Cd2OTe (space group P3m1), at 1 GPa | GGA-PBEsol | volume: 23.3 Å³ per atom
CN (space group No. 58), -1% uniaxial strain along [010] | HSE | lattice constant a: 3.924 Å | lattice constant b: 5.210 Å | lattice constant c: 2.358 Å | density: 3.586 g/cm³ | mean distance to the nearest neighbour: 1.422 Å | shortest distance from C to its first shell of neighbours: 1.422 Å [experiment: CN (Pnnm): a = 3.935 Å (single crystal, synchrotron single-crystal XRD, on the paper's own axes)]
Au2CdGeSe2Te2 (space group No. 42), on the lattice of Ag2CdGeSe2Te2 | GGA-PBEsol | density of states within about 0.2 eV of the Fermi level: 0.158 states/eV per atom
Cu2Bi2O2SSe (space group No. 99), +1.2% uniaxial strain along [001] | rVV10 | volume: 17.6 Å³ per atom
ZnCdGe2As4 (space group I-4) | PET-OMat-S (machine-learned potential) | volume: 25.0 Å³ per atom
B5N4As (space group No. 82) | GGA-PBEsol | volume: 7.2 Å³ per atom
AlB2-type BaGa2 (space group P6/mmm) | HSE | density of states within about 0.2 eV of the Fermi level: 0.460 states/eV per atom | mean Fermi velocity: 4.006 10⁵ m/s
SiGe (space group P-6m2), at 3 GPa | M06-SX | theoretical band gap: 0.79 eV [experiment: Si0.5Ge0.5 (alloy, amorphous): optical gap 1.43 eV (film, hydrogenated a-Si,Ge:H, about 50 at.% Ge, magnetron sputtered, Tauc plot)]
Pb3ZnS4 (space group No. 123) | HSE | elastic constant C13: 16.83 GPa | elastic constant C33: 94.97 GPa | elastic constant C44: 14.02 GPa | Poisson's ratio (Hill average): 0.278 | longitudinal speed of sound in a polycrystal: 3.466 km/s | transverse speed of sound in a polycrystal: 1.922 km/s
Rb2NaRhBr6 (space group No. 164) | PET-MAD-S 1.6 (machine-learned potential) | elastic constant C44: 3.77 GPa | Poisson's ratio (Hill average): 0.252 | longitudinal speed of sound in a polycrystal: 2.241 km/s | transverse speed of sound in a polycrystal: 1.290 km/s | elastic Debye temperature: 133.3 K
ZrTiS4 (space group P-3m1), -2.25% biaxial strain in the (0001) plane, other dimensions held | HSE06+D3(BJ) | theoretical band gap: 0.88 eV
TiTa2AlC2 (space group No. 194), on the lattice of TiMo2AlC2 | GGA-PBEsol | density of states within about 0.4 eV of the Fermi level: 0.253 states/eV per atom
SrPdCl6 (space group No. 148) | N12 (remark: without LO-TO splitting) | top optical phonon: 319 cm⁻¹
Ba2ScFeO6 (space group No. 225) | LC-ωPBE (remark: not the ground state) | Poisson's ratio (Hill average): 0.237 | longitudinal speed of sound in a polycrystal: 7.117 km/s | transverse speed of sound in a polycrystal: 4.177 km/s | elastic Debye temperature: 594.3 K
TiVC2 (space group No. 160) | SevenNet-0 (machine-learned potential) | volume: 9.7 Å³ per atom
K2NiF4-type Ca2SiO4 (space group I4/mmm), -1% biaxial strain in the (100) plane | r2SCAN+D4 (remark: without LO-TO splitting) | top optical phonon: 791 cm⁻¹
B2PAs (space group Pmc21), -1.2% biaxial strain in the (001) plane | GGA-PBEsol | lowest optical phonon at the zone centre (negative if imaginary): 137.5 cm⁻¹
spinel Mg2SiO4 | GGA-PBEsol (remark: without LO-TO splitting) | top optical phonon: 810 cm⁻¹ [experiment: highest zone-centre phonon 837 cm⁻¹ (spinel, powder, micro-Raman)]
CsCl-type TiCo | GGA-PBEsol | density of states within about 0.2 eV of the Fermi level: 1.056 states/eV per atom | mean Fermi velocity: 3.200 10⁵ m/s | spin polarisation near the Fermi level: 19.19 % | largest spin moment on one atom: 0.826 μB
BeHgCdS3 (space group Imm2) | SevenNet-0 (machine-learned potential) | bulk modulus: 61 GPa
Mg3HgTe4 (space group P-43m), +3% uniaxial strain along [001], other dimensions held | PET-OMat-S (machine-learned potential) | lowest optical phonon at the zone centre (negative if imaginary): 31.94 cm⁻¹
Cs3Na3P2 (space group No. 166) | GGA-PBEsol | elastic Debye temperature: 123.2 K
MgHfSiO5 (space group No. 9), on the lattice of MgTiSiO5 | B3LYP | theoretical band gap: 6.74 eV
Rb2LiIrI6 (space group No. 164) | RS-DDH | theoretical band gap: 3.59 eV